Computed values

LiGaSi2O6 clinopyroxene [C2/c], vacancy on the Li sublattice by r2SCAN with HSE06 band edges (remark: further charges may be stable; The perfect crystal gains by a distortion that a defect or a carrier set off in another calculation, so it is probably unstable at 0 K, and these numbers are for the undistorted form) -> zero phonon line (electron capture at charge 0) 4.78 eV, relaxation energy (electron capture at charge 0) 1.49 eV, mean phonon energy (electron capture at charge 0) 79 meV, lower bound on the Huang Rhys factor (electron capture at charge 0) 19.0, classical barrier to nonradiative capture (electron capture at charge 0) 1.82 eV, emission peak if radiative (electron capture at charge 0) 3.29 eV
A15 Mo3Ge [Pm-3n], dilute As solute by r²SCAN (remark: it replaces Ge) -> heat of solution at saturation 0.57 eV, change of volume -0.1 Å³ per solute atom
rock-salt LaAs [Fm-3m], (111) surface, ending in half a plane of As over La by r2SCAN+rVV10 -> tensile surface stress averaged over directions -0.7 N/m
intermetallic YCu4In [F-43m], (111)-oriented surface, top layer 3 Cu, then In by r²SCAN -> work function 4.23 eV
Al4C2SeS [I-4], (102) surface, ending in Al over Al2C2SeS, from the bulk band edges by r²SCAN -> ionization energy 5.87 eV
beta-Sn2P2O7 [P-1], (001)-oriented surface, top layer Sn, then O by r²SCAN -> tensile surface stress averaged over directions 0.9 N/m
L-Mg2NF, S-for-F substitution by HSE (remark: further charges may be stable) -> transition level above valence band (0/-1) 0.92 eV, transition level below conduction band (0/-1) 2.68 eV
Cu0.25Mg0.75WO4 [P2/c], configurationally random alloy by r²SCAN -> volume 10.9 Å³/atom
Sr3Sc2O5Te [P4/mmm], (001)-oriented surface, top layer half a layer of Te, then Sr, from the bulk band edges by HSE -> electron affinity 3.04 eV
SnPO3F [P21/c], F vacancy, in the growth that favours it most by r2SCAN+rVV10 with HSE06 band edges -> formation energy with Fermi level at valence band top (charge +1) -1.24 eV, formation energy with Fermi level at valence band top (charge 0) 1.62 eV, formation energy with Fermi level at valence band top (charge -1) 3.84 eV
silver lead indium bromide Ag2PbInBr8 [P2/m] by r2SCAN+rVV10 -> volume 30.2 Å³/atom
cerium rhodium phosphide CeRh2P2 [P4/nmm] by r²SCAN -> volume 16.5 Å³/atom
BiTe [P-3m1] by r2SCAN+rVV10 -> volume 34.9 Å³/atom; vs experiment: volume = 33.94 Å³/atom (diffraction)
copper gallium sulfide CuGa2S4 [P-42m], (100)-oriented surface, top layer half a layer of Ga, then 2 S by r²SCAN -> outer atoms move out from slab middle (Ga) -2.05 Å
anti-Ruddlesden-Popper Ca4Sb2O [I4/mmm], vacancy on the O sublattice by r2SCAN+rVV10 with HSE06 band edges (remark: further charges may be stable) -> transition level above valence band (+1/0) 1.00 eV, transition level below conduction band (+1/0) 0.54 eV
aluminum tin oxide Al4SnO7 [Pmn2_1], Cl-for-O substitution, on the 4b lattice site at 0.15, 0.2, 0.66 by r2SCAN with HSE06 band edges (remark: further charges may be stable) -> zero phonon line (hole capture at charge 0) 3.77 eV, relaxation energy (hole capture at charge 0) 1.50 eV, mean phonon energy (hole capture at charge 0) 49 meV, lower bound on the Huang Rhys factor (hole capture at charge 0) 30.7, classical barrier to nonradiative capture (hole capture at charge 0) 0.86 eV, emission peak if radiative (hole capture at charge 0) 2.27 eV
hafnium zirconium oxide HfZrO4 [Pc], W-for-Hf substitution, ordered alloy structure by r²SCAN (remark: some electrons of W_Hf(-6) may be the host's own; W_Hf(-6) may not be converged; the host may rearrange around W_Hf(-6)) -> metastable transition level above valence band (-5/-6) 4.67 eV
Ba3SiO5 [I4/mcm], As on Si's site, in the growth that favours it most by r2SCAN with HSE06 band edges (remark: further charges may be stable) -> formation energy with Fermi level at valence band top (charge +1) -1.92 eV, formation energy with Fermi level at valence band top (charge 0) 1.47 eV, formation energy with Fermi level at valence band top (charge -1) 4.11 eV
La2ScAlS6 [P21/c], (010) surface, ending in S over S and La, from the bulk band edges by r²SCAN -> ionization energy 6.30 eV
magnesium cadmium oxide MgCd3O4 [P-43m], vacancy on the O sublattice, growth conditions giving the lowest defect formation energy by r2SCAN with HSE06 band edges (remark: further charges may be stable) -> formation energy with Fermi level at valence band top (charge +2) -2.10 eV, formation energy with Fermi level at valence band top (charge +1) -0.76 eV, formation energy with Fermi level at valence band top (charge 0) 0.44 eV
theta-Al2O3, Ga-for-Al substitution complexed with a Mg-for-Al substitution by HSE (remark: shallow levels aren't counted) -> highest stable charge 1 e, lowest stable charge -1 e
anatase TiO2, migration of the Cl interstitial, q=+1 by CCSD(T) embedded in RPA+ (remark: this method missed its lab check) -> migration barrier (within the (0 0 1) plane) 1.11 eV
hafnium cobalt silicide HfCoSi [Pnma], (001)-oriented surface, top layer Hf, then Si by r²SCAN -> moment within spheres of topmost atoms (Co) 1.24 μB
Ca8AsP3I4 [R-3m], Li-for-Ca substitution, lattice site 18h, frac. coords 0.16 0.84 0.6, in the growth limit where the defect forms most readily by r2SCAN+rVV10 with HSE06 band edges (remark: further charges may be stable) -> formation energy with Fermi level in mid gap 0.58 eV
C14H14MnN10 [P-1] by r2SCAN+rVV10 -> computed layer band gap 0.76 eV, computed layer least direct gap 0.76 eV
barium scandium aluminum oxide Ba6Sc2Al4O15 [P2/c], hole self-trapping by r²SCAN -> trapping energy 0.86 eV, level above valence band 2.38 eV, distortion energy 1.52 eV
indium aluminum phosphide In7AlP8 [F-43m], vacancy on the P sublattice, 16e site (0.88, 0.88, 0.88) by r2SCAN+rVV10 with HSE06 band edges -> emission width at 300 K (hole capture at charge 0) 0.29 eV
niobium sulfide NbS [P-6m2], (21-31)-oriented surface, top layer Nb, then S by r²SCAN -> work function 4.40 eV
zinc oxide ZnO [P6_3mc], (11-20)-oriented surface, top layer ZnO, then ZnO, from the bulk band edges by HSE -> ionization energy 6.95 eV; vs experiment: ZnO (zincite, P63mc): ionisation energy = 7.8 eV (film, nanostructure, nanocrystalline coating, surface not cleaned in vacuum, XPS valence band edge)
Mg3ZnO4 [P4/mmm] by r²SCAN -> volume 9.4 Å³/atom
CuInSiS4 [I-4], Tm-for-In substitution by r2SCAN with HSE06 band edges -> unpaired electrons outside 4f shells (charge +1) 1, unpaired electrons outside 4f shells (charge 0) 0.00, unpaired electrons outside 4f shells (charge -2) 0.00
Na2MoCl6 [R-3] by r2SCAN+U+rVV10 -> exfoliation energy 10.8 meV/Å², exfoliation energy 47 meV/atom, layer ionisation energy 7.65 eV, layer electron affinity 6.36 eV